Task: estimate the PBE result for WO3 (tungsten trioxide) (space group Pm-3m).
Answer: volume per atom 14.1 Å³/atom
As measured, WO3 (P21/c) has a volume of 13.22 Å³/atom (diffraction).

Task: estimate the rev-vdW-DF2 result for GeS (space group R3m) (-2% biaxial strain in the (0001) plane) (remark: without LO-TO splitting).
Answer: top zone-centre optical mode 220 cm⁻¹

Task: estimate the PBEsol result for Mn5Pd (space group P-3m1).
Answer: density of states within about 0.4 eV of the Fermi energy 1.350 states/eV per atom

Q: What does r²SCAN give for ZrMoCN (space group R3m)?
A: The density ρ is 7.806 g cm⁻³, the mean NN distance is 2.213 Å, the unit cell dimension a is 3.183 Å, the cell length c is 15.51 Å and the average Zr-site bond length (6 nearest neighbors) is 2.272 Å.

Task: estimate the WC result for B1 silicon carbide (remark: doubtful: it includes the strain energy of another functional's geometry).
Answer: energy difference ΔE with respect to the P63mc phase 689.9 meV atom⁻¹

Task: estimate the r²SCAN result for CsO (cesium peroxide) (space group Immm).
Answer: frequency of the lowest Γ-point optical mode (negative values denote imaginary frequencies) 69.71 cm⁻¹

Q: What does r²SCAN give for KBa4Sb3O (space group I4/mcm) (biaxially strained by -2.25% in the (010) plane)?
A: The strain along the (010) plane normal is 1.643 %.

Task: estimate the PBE+D3(BJ) result for ordered GaSe0.5S0.5 (space group P63mc).
Answer: ΔE_f -0.64 eV per atom